Simulation summary

With HSE06 hybrid DFT, we obtain for CsCl-type tin telluride a theoretical E_gap of 0.00 eV. When SnTe (phase not stated) is measured, the band gap is 0.3 eV (4 K, approximate).
Calculations on VPd3 (No. 221) (-1% biaxial strain in the (001) plane) with DFT (PBEsol) yield a total magnetic moment per atom of 0.31 μ_B/atom.
Calculations on CaSn2Te3 (No. 164) (-1% biaxial strain in the (0001) plane) with HSE06 hybrid DFT yield a theoretical E_gap of 0.95 eV.
Calculations on MnBAsO (Pmc21) with r2SCAN meta-GGA yield a total magnetic moment per atom of 0.00 μ_B/atom.
With HSE06 hybrid DFT, we obtain for Cd2Pb2Se3Te (No. 156) a theoretical E_gap of 1.45 eV.
Calculations on CrNiF6 (R-3) with r²SCAN+rVV10 yield a theoretical E_gap of 0.30 eV.
Calculations on Ta4AlW5 (No. 123) (-2.4% biaxial strain in the (100) plane) with MACE-MPA-0 (machine-learned potential) yield an average volume per atom of 16.3 Å³/atom.
Calculations on Nb5Mo4 (No. 164) with TM yield an average volume per atom of 16.7 Å³/atom.
Calculations on Nb2VCr2N5 (No. 160) with MACE-MPA-0 (machine-learned potential) yield an elastic tensor component C44 of 136.3 GPa, a Poisson's ratio (Voigt–Reuss–Hill average) of 0.342, a v_L (polycrystal) of 7.194 km/s, a polycrystalline transverse sound velocity of 3.527 km/s and a Debye temperature derived from elastic moduli of 557.8 K.
Calculations on TiCu3Al8 (No. 21) with PET-MAD-S 1.6 (machine-learned potential) yield a wavenumber of the lowest-lying optical phonon at the Brillouin zone centre (negative if imaginary) of -101.6 cm^-1.
Calculations on CrAg3S4 (P-43m) with r2SCAN meta-GGA yield a total magnetic moment per atom of 0.15 μ_B/atom.
With DSH, we obtain for C6H4S4 (P-1) a theoretical smallest valence-to-conduction band gap at the same k-point of 3.922 eV.
With PET-OMat-S (machine-learned potential), we obtain for MgTa4InC2 (No. 187) a wavenumber of the lowest-lying optical phonon at the Brillouin zone centre (negative if imaginary) of 45.59 cm^-1.
With HSE06+D3(BJ), we obtain for HfZr3STe7 (No. 156) (+1.6% biaxial strain in the (0001) plane) a theoretical E_gap of 0.00 eV.
Calculations on Zr6CrAs2 (No. 189) with r2SCAN meta-GGA yield an average volume per atom of 19.6 Å³/atom.
With SevenNet-0 (machine-learned potential), we obtain for zinc hexafluorogermanate (No. 163) a formation energy per atom of -2.35 eV per atom.
Calculations on brucite-type H2FeO2 with rev-vdW-DF2 yield an average volume per atom of 8.0 Å³/atom. In the lab, H2FeO2 (Cmcm) shows a volume of 7.45 Å³/atom (diffraction).
Calculations on Cs4ZnCdSb2H2 (No. 6) (+0.5% uniaxial strain along [001]) with HSE06 hybrid DFT yield a longest Cd–X distance (X = first-shell neighbor) of 1.869 Å.
With r²SCAN+D3(BJ), we obtain for HfSn3S4Se2Te2 (No. 8) (-1.6% biaxial strain in the (001) plane) a cell parameter a of 12.43 Å, a unit-cell edge length b of 7.439 Å, a c of 9.100 Å, a mass density of 5.786 g cm⁻³, an avg. NN distance r_NN of 2.615 Å and a shortest bond length from Sn to its first coordination sphere of 2.595 Å.
With MACE-MPA-0 (machine-learned potential), we obtain for IrRh2CoAl4 (R-3m) an average volume per atom of 13.2 Å³/atom.
Calculations on CrMo2Mn6Si3 (No. 12) with DFT (PBEsol) yield a wavenumber of the lowest-lying optical phonon at the Brillouin zone centre (negative if imaginary) of 126.8 cm^-1.
With GW (G0W0@HSE06), we obtain for CuAl3In2Se8 (No. 81) a theoretical E_gap of 1.76 eV.
With CHGNet 0.3.0 (machine-learned potential), we obtain for Mg2Cu (No. 225) (remark: without LO-TO splitting) a highest-frequency Γ mode without LO–TO splitting of 194 cm^-1.
Calculations on HfTaSiGe (No. 11) with PBEsol+SOC (remark: doubtful: it includes the strain energy of another functional's geometry) yield a formation energy per atom of -0.54 eV per atom.
With HSE06 hybrid DFT, we obtain for InGaPSb (No. 17) (+2% biaxial strain in the (001) plane) a theoretical E_gap of 0.27 eV.
Calculations on C10H6N2O4 (No. 2) (at 4.5 GPa) with r²SCAN+D3(BJ) yield a theoretical E_gap of 1.89 eV.
With PBEsol+SOC, we obtain for Co2NiO3 (No. 164) (remark: not the ground state) a total magnetic moment per atom of 0.96 μ_B/atom.
Calculations on SrBi2O4 (No. 12) (at 3 GPa) with r²SCAN+D3(BJ) yield an electron band mass of 0.44 m_0.
Calculations on Nb7Si (No. 139) with r2SCAN meta-GGA yield a N(E) within ~0.2 eV of E_F of 1.062 states/eV per atom.
With GW (G0W0@PBEsol), we obtain for cyclohexasulfur (sulfur) (-0.75% biaxial strain in the (11-20) plane) a theoretical E_gap of 3.77 eV. In experiments on unstrained S (native sulfur, Fddd), the band gap is 2.6 eV (approximate).
Calculations on Ti6C (No. 162) with r2SCAN meta-GGA yield a N(E) within ~0.2 eV of E_F of 0.743 states/eV per atom, a shear modulus (VRH average) of 76.56 GPa, a Hill-averaged Young's modulus of 192.3 GPa, an elastic tensor component C11 of 236.8 GPa, an elastic tensor component C12 of 77.18 GPa and an elastic tensor component C13 of 76.42 GPa.
Calculations on B3 beryllium selenide (-1% biaxial strain in the (111) plane) with DD-PBE0 yield a theoretical E_gap of 3.54 eV. When unstrained BeSe (F-43m) is measured, the band gap is 4.2 eV.